Formula & Symmetry & Case & Theory & Volume [Å³/atom] & lab value \\
\hline
wurtzite magnesium selenide & - & +0.75% isotropic strain within the (112̄0) plane & r²SCAN+rVV10 & 26 & - \\
Rh₃Pt₃Au₂Zn₄ & I4/mmm & - & DFT (PBEsol) & 14 & - \\
SrMg₂TeO₆ & R3̄ & - & HSE06 hybrid DFT & 13 & - \\
Mg₂ZnO₃ & Immm & under uniaxial strain of -0.8% in the [001] direction & rigid-ion Morse (force field) & 9 & - \\
Al₂Se₂Te & I4₁md & under uniaxial strain of -1.5% in the [100] direction & PET-OMAD-S (machine-learned potential) & 28 & - \\
Zr₂S & P3̄m1 & - & vdW-DF-cx & 20 & - \\
Ca2AgAuP2 & C2/m & - & r2SCAN meta-GGA & 21 & - \\
B2 CoGa & Pm-3m & -1% uniaxial strain along [001] & HSE06 hybrid DFT & 11 & unstrained CoGa (Pm-3m): volume 11.92 Å³/atom (diffraction) \\
β-WB & Cmcm & -1.2% uniaxial strain along [010] & HISS & 10 & unstrained WB (I41/amd): volume 10.27 Å³/atom (diffraction) \\
Ti2TaWC4 & P2/m & - & optB88-vdW & 11 & - \\
ordered K₂Sn₀.₅Ge₀.₅SeTe & Pm & - & r²SCAN+rVV10 & 37 & - \\
BaMg3 & P63/mmc & - & mBEEF & 34 & - \\
SiSTe & R3̄m & -0.75% isotropic strain within the (0001) plane & optB86b-vdW & 22 & - \\
Si5C2Ge3 & R3m & at 4 GPa & r2SCAN meta-GGA & 16 & - \\
K4InI3Br2 & C2/m & +3% uniaxial strain along [010] & r²SCAN+D4 & 42 & - \\
Ga₂SeSTe & Cc & - & HISS & 27 & - \\
BeInAlS4 & I-4 & - & mBEEF & 21 & - \\
InAl2BP4 & R3m & - & r2SCAN meta-GGA & 20 & - \\
YGa2AlN4 & Pmm2 & - & SevenNet-0 (machine-learned potential) & 13 & - \\
CoNiGeSi₃ & R3m & under uniaxial strain of +0.8% in the [0001] direction & HSE06 hybrid DFT & 13 & - \\
ordered Zn₀.₂₅Hg₀.₇₅Se₀.₅S₀.₂₅Te₀.₂₅ & Pm & - & DFT (PBEsol) & 27 & - \\
Sn₃Ge₂Si & P3m1 & - & DFT-LDA & 27 & - \\
Na₂In₂OSe₃ & C2 & - & r2SCAN meta-GGA & 26 & - \\
LiSe₈ & C2/m & - & HSE06+D3(BJ) & 24 & - \\